{"compound": "BeHgS2", "space_group": "I-42d", "method": "PBEsol", "calculated energy gap [eV]": 1.51}
{"compound": "CsAcO2", "space_group": "P6_3/mmc, No. 194", "method": "HSE06", "calculated minimum vertical band gap [eV]": 4.177}
{"compound": "InAl5Sb6", "space_group": "R3, No. 146", "method": "r2SCAN", "V/N [Å3/atom]": 30.4}
{"compound": "NaBaAs", "space_group": "F-43m, No. 216", "method": "AFQMC", "atomization energy per atom [eV/atom]": 2.935}
{"compound": "1T-TiSe2", "space_group": "P-3m1", "experimental value": "volume = 21.60 Å³/atom (diffraction)", "method": "LDA", "V/N [Å3/atom]": 19.7}
{"compound": "vacancy-ordered double perovskite Cs2TeBr6", "experimental value": "volume = 35.85 Å³/atom (diffraction)", "method": "r2SCAN", "V/N [Å3/atom]": 37.6}
{"compound": "PtPdTe3S", "space_group": "Cm, No. 8", "method": "rVV10", "V/N [Å3/atom]": 24.1}
{"compound": "Ge2Y2S5", "space_group": "P-3m1, No. 164", "method": "HSE06", "calculated minimum vertical band gap [eV]": 1.403}
{"compound": "Ti3Sn", "space_group": "Pm-3m, No. 221", "system": "+0.5% [111] uniaxial strain", "method": "vdW-DF-cx", "remark": "doubtful", "average band velocity magnitude at EF [10⁵ m/s]": 1.889}
{"compound": "InCdGaF6", "space_group": "P312, No. 149", "method": "PBEsol", "remark": "without LO-TO splitting", "highest phonon wavenumber at q = 0 (without LO–TO splitting) [cm-1]": 482}
{"compound": "LiLuNiSn", "space_group": "F-43m", "method": "SevenNet-l3i5 (machine-learned potential)", "lowest q = 0 optical phonon frequency ν_opt (minus sign if imaginary) [cm-1]": 116.9}
{"compound": "Cs2SeI4", "space_group": "I4/mmm", "system": "-3% biaxial strain in the (001) plane", "method": "r2SCAN+D4", "remark": "without LO-TO splitting", "highest phonon wavenumber at q = 0 (without LO–TO splitting) [cm-1]": 143}
{"compound": "Au2NiGa", "space_group": "P4/mmm, No. 123", "method": "PBEsol", "formation energy per atom [eV/atom]": -0.13}
{"compound": "Ni2In-type Mg2Sn", "space_group": "P63/mmc", "method": "r2SCAN", "c-axis resistivity–mean free path product [10⁻¹⁶ Ω m²]": 11.88}
{"compound": "Pd7Li", "space_group": "Fm-3m, No. 225", "method": "TM", "V/N [Å3/atom]": 14.4}
{"compound": "AgGaP2S6", "space_group": "C2", "method": "rVV10", "formation energy per atom [eV/atom]": -0.40}